PBEsol predicts that Mg1 Se5 Sn4 [R3̄m] (under biaxial strain of -1% in the (0001) plane) (remark: without LO-TO splitting) has a highest zone-center phonon of 232 cm-1. r2SCAN predicts that ordered In₀.₂Al₀.₈As₀.₄Sb₀.₆ [Cm] (+2% axial strain in the [010] direction) (remark: without LO-TO splitting) has a highest zone-center phonon of 339 cm-1. PET-OMat-S (machine-learned potential) gives CaTi2Pt2 [I4/mmm] (remark: without LO-TO splitting) a highest zone-center phonon of 287 cm-1. PBEsol predicts that In4NPAs2 [R3m] (-2% uniaxial strain along [1-100]) (remark: without LO-TO splitting) has a highest zone-center phonon of 495 cm-1. PBEsol gives Hf1 In1 Te2 [R3̄m] (remark: without LO-TO splitting) a highest zone-center phonon of 198 cm-1. PET-OMat-S (machine-learned potential) predicts that ordered Ta₂Ga₀.₅In₀.₅C [P6̄m2] (remark: without LO-TO splitting) has a highest zone-center phonon of 665 cm-1. PBEsol gives ordered Sr₀.₅Ca₀.₅LiP [P3̄m1] (remark: without LO-TO splitting) a highest zone-center phonon of 445 cm-1. r2SCAN gives C1 Cl1 La1 N2 [P2₁/m] (remark: without LO-TO splitting) a highest zone-center phonon of 2061 cm-1. r2SCAN gives As1 N3 Nb2 Ta2 [Pmm2] (under biaxial strain of +1.6% in the (001) plane, other dimensions fixed) (remark: without LO-TO splitting) a highest zone-center phonon of 531 cm-1. EAM (force field) gives Co2 Fe1 [C2/c] (+2.4% strain along the [010] axis, no transverse cell relaxation) (remark: without LO-TO splitting) a highest zone-center phonon of 298 cm-1. LDA gives Ni2In-type MnCoGe (remark: without LO-TO splitting) a highest zone-center phonon of 305 cm-1. PBEsol gives Ag2ZnSnS4 [I-4] (at 2 GPa) (remark: without LO-TO splitting) a highest zone-center phonon of 345 cm-1. Experiment gives Te (P3121) a highest zone-centre phonon of 141 cm⁻¹ (Raman at room temperature). r2SCAN gives Te [P3₁21] (remark: without LO-TO splitting) a highest zone-center phonon of 144 cm-1. PBEsol predicts that Pb3 S2 Se4 Sn3 [C2] (under biaxial strain of +1% in the (010) plane, other dimensions fixed) (remark: without LO-TO splitting) has a highest zone-center phonon of 190 cm-1. LDA predicts that As2 Ge1 Mg1 [I4̄2d] (remark: without LO-TO splitting) has a highest zone-center phonon of 302 cm-1. r2SCAN gives TaMoPt4 [Pmmm] (remark: without LO-TO splitting) a highest zone-center phonon of 193 cm-1. PBEsol predicts that ordered Mg₀.₅Cd₀.₂₅Zn₀.₂₅O [R3̄m] (remark: without LO-TO splitting) has a highest zone-center phonon of 596 cm-1. PBEsol predicts that ordered Mg₀.₂₅Hg₀.₅Zn₀.₂₅Se [R3m] (+1.6% axial strain in the [0001] direction) (remark: without LO-TO splitting) has a highest zone-center phonon of 286 cm-1. HSE06+D3 gives I2 Zn1 [P3̄m1] (remark: without LO-TO splitting) a highest zone-center phonon of 160 cm-1. LDA gives Al1 Co2 Ta1 [Fm3̄m] (remark: doubtful; without LO-TO splitting) a highest zone-center phonon of 328 cm-1. SevenNet-l3i5 (machine-learned potential) gives O5 P2 Rb2 S1 [Imm2] (remark: without LO-TO splitting) a highest zone-center phonon of 1179 cm-1. PBEsol gives ordered Ta₀.₅Nb₀.₅As₀.₂₅Sb₀.₇₅ [Pmm2] (remark: without LO-TO splitting) a highest zone-center phonon of 249 cm-1. r2SCAN predicts that Zn4Hg2Se2TeS3 [C2] (remark: without LO-TO splitting) has a highest zone-center phonon of 291 cm-1. PBEsol gives Ca1 Mn1 O8 S2 [C2/m] (remark: without LO-TO splitting) a highest zone-center phonon of 1209 cm-1. HSE06 gives Nb1 Ni2 Ti1 Zn2 [P3̄m1] (remark: without LO-TO splitting) a highest zone-center phonon of 311 cm-1. SevenNet-0 (machine-learned potential) predicts that Ag2 Cu1 O6 Pd3 [P2/m] (remark: without LO-TO splitting) has a highest zone-center phonon of 499 cm-1. r2SCAN gives Ge5SSeTe3 [Cm] (-1% biaxial strain in the (001) plane) (remark: without LO-TO splitting) a highest zone-center phonon of 249 cm-1. HSE06 predicts that BaGeAs2O8 [C2/m] (-1% biaxial strain in the (001) plane) (remark: without LO-TO splitting) has a highest zone-center phonon of 969 cm-1. r2SCAN predicts that B1 Mg3 N3 [P4/mmm] (+2.4% axial strain in the [110] direction) (remark: without LO-TO splitting) has a highest zone-center phonon of 1773 cm-1. r2SCAN predicts that ordered In₀.₂₅Ga₀.₇₅P₀.₅Sb₀.₅ [Pm] (remark: without LO-TO splitting) has a highest zone-center phonon of 333 cm-1. HISS predicts that InGeSb [P213] (remark: without LO-TO splitting) has a highest zone-center phonon of 192 cm-1. PET-OMat-S (machine-learned potential) gives Al1 In3 N3 Sb1 [P3m1] (at the lattice parameters of In₃AlN₃As) (remark: without LO-TO splitting) a highest zone-center phonon of 721 cm-1.